{"compound": "ZrNS", "space_group": "P-3m1", "method": "r2SCAN", "atomic volume [Å³/atom]": 15.9}
{"compound": "Co₅Fe₄Ge₃O₁₆", "space_group": "C2", "method": "r2SCAN", "atomic volume [Å³/atom]": 10.4}
{"compound": "LuFe₂Co₃", "space_group": "P6/mmm", "method": "r2SCAN", "atomic volume [Å³/atom]": 13.8}
{"compound": "Na₂ZrAs₂", "space_group": "I4₁/acd", "system": "no spin", "method": "r2SCAN+rVV10", "atomic volume [Å³/atom]": 27.0}
{"compound": "Bi4O5Se", "space_group": "P-1", "method": "r2SCAN+rVV10", "atomic volume [Å³/atom]": 17.5}
{"compound": "PbCdMo₂O₈", "space_group": "I-4", "method": "r2SCANh", "atomic volume [Å³/atom]": 13.6}
{"compound": "CsTlTiO₃", "space_group": "Cmcm", "method": "r2SCAN", "atomic volume [Å³/atom]": 20.2}
{"compound": "Ba2In2O5", "space_group": "Ima2", "method": "PBE", "atomic volume [Å³/atom]": 17.5, "experimental value": "volume = 16.97 Å³/atom (diffraction)"}
{"compound": "CsRbSr2Br6", "space_group": "R32", "method": "r2SCAN", "atomic volume [Å³/atom]": 40.7}
{"compound": "RbFe₂F₇", "space_group": "Pmc2₁", "method": "r2SCAN+U", "atomic volume [Å³/atom]": 14.5}
{"compound": "Rb2NbBr6Cl", "space_group": "Fd-3m", "system": "no spin", "method": "r2SCAN", "atomic volume [Å³/atom]": 36.5}
{"compound": "Li₅Cu₂Al", "space_group": "R-3m", "method": "PBE", "atomic volume [Å³/atom]": 14.9}
{"compound": "CuAs₂Cl", "space_group": "C2/m", "method": "r2SCAN", "atomic volume [Å³/atom]": 22.7}
{"compound": "As₂Te₃ (arsenic telluride)", "space_group": "C2/m", "method": "rev-vdW-DF2", "atomic volume [Å³/atom]": 27.6}
{"compound": "Sr2Lu4Hg3O11", "space_group": "R-3m", "method": "r2SCAN", "atomic volume [Å³/atom]": 16.1}
{"compound": "antifluorite sodium telluride", "method": "PBE", "atomic volume [Å³/atom]": 32.9, "experimental value": "volume = 32.60 Å³/atom (diffraction)"}
{"compound": "Co3Te2O10", "space_group": "C2/m", "method": "r2SCAN+U+rVV10", "atomic volume [Å³/atom]": 9.9}
{"compound": "CuInMo₂O₈", "space_group": "C2/m", "method": "r2SCAN", "atomic volume [Å³/atom]": 15.8, "experimental value": "CuInMo2O8 (C2/c): volume = 11.46 Å³/atom (diffraction)"}
{"compound": "LiMoSe₂", "space_group": "F-43m", "method": "r2SCAN", "atomic volume [Å³/atom]": 17.5}
{"compound": "KIrS₂", "space_group": "P6₃/mmc", "method": "r2SCAN+rVV10", "atomic volume [Å³/atom]": 19.7}
{"compound": "NbTeI₃", "space_group": "P2/c", "method": "r2SCAN+D3", "atomic volume [Å³/atom]": 35.9}
{"compound": "U₃Fe₅Ge₂", "space_group": "P4/mmm", "method": "r2SCAN", "atomic volume [Å³/atom]": 15.4}
{"compound": "Cs2MgMnF6", "space_group": "P4/mmm", "method": "r2SCAN+U", "atomic volume [Å³/atom]": 15.5}
{"compound": "BaBe₂(BO₃)₂", "space_group": "C2/c", "method": "r2SCAN", "atomic volume [Å³/atom]": 11.0, "experimental value": "BaBe2(BO3)2 (Fddd): volume = 10.89 Å³/atom (diffraction)"}
{"compound": "BaZnGa", "space_group": "P63/mmc", "system": "no spin", "method": "r2SCAN", "atomic volume [Å³/atom]": 28.7}
{"compound": "CeU2O6", "space_group": "P-1", "method": "r2SCAN+U", "atomic volume [Å³/atom]": 13.7}
{"compound": "TmIn", "space_group": "Pm-3m", "method": "PBE", "atomic volume [Å³/atom]": 25.8, "experimental value": "volume = 26.14 Å³/atom (diffraction)"}
{"compound": "Mg₅Ni₃Sb", "space_group": "P2", "system": "no spin", "method": "r2SCAN", "atomic volume [Å³/atom]": 16.8}
{"compound": "La₆Ru₃I₂", "space_group": "P-3m1", "method": "PBEsol", "atomic volume [Å³/atom]": 29.9}
{"compound": "Fr₂Ba₂SbAs", "space_group": "Pmma", "method": "r2SCAN", "atomic volume [Å³/atom]": 50.5}
{"compound": "Rb₂SrV₄O₁₂", "space_group": "P4/mmm", "method": "r2SCAN+rVV10", "atomic volume [Å³/atom]": 17.8}
{"compound": "(SOCl₂)₂(Cl₂)", "space_group": "P2₁/c", "method": "r2SCAN+D4", "atomic volume [Å³/atom]": 26.2}